formula & symmetry & system & theory & remark & result & lab value \\
\hline
WHf2SiO8 & Pm & - & DFT-PBEsol & - & atomic volume 10.9 Å3/atom & - \\
Cd$_2$Zn$_2$Se$_3$Te & Pmm2 & +1.2% shear strain between [001] and [010] & PET-MAD-S 1.6 (machine-learned potential) & without LO-TO splitting & ω$_{max}$(Γ) 206 cm^-1 & - \\
delta-NbN & - & - & DFT-PBEsol & - & density of states within about 0.4 eV of the Fermi energy 0.453 states/eV per atom; G$_H$ 142.8 GPa; Young's modulus (Voigt–Reuss–Hill average) 375.2 GPa; ν$_H$ 0.314; aggregate compressional wave velocity V$_P$ 7.887 km/s; S-wave velocity of the polycrystalline material 4.111 km/s & shear modulus = 165 GPa (Voigt average of elastic constants measured by neutron scattering), Young's modulus = 400 GPa (sound velocity), Poisson's ratio = 0.26 (sound velocity); NbN (hexagonal epsilon-NbN, P63/mmc): longitudinal speed of sound = 8.77 km/s (ceramic, 300 K, ultrasonic interferometry), transverse speed of sound = 4.91 km/s (ceramic, 300 K, ultrasonic interferometry) \\
Fe-Pt-Ni compound FePt$_2$Ni$_9$ & P4/mmm & -2% uniaxial strain along [001] & DFT-PBE & - & cell parameter a 3.650 Å; lattice parameter c 10.62 Å; density ρ 11.44 g cm⁻³; average nearest-neighbour interatomic distance 2.518 Å; minimum first-shell distance around Ni 2.475 Å; longest center-to-vertex distance in the Ni coordination polyhedron 2.594 Å & - \\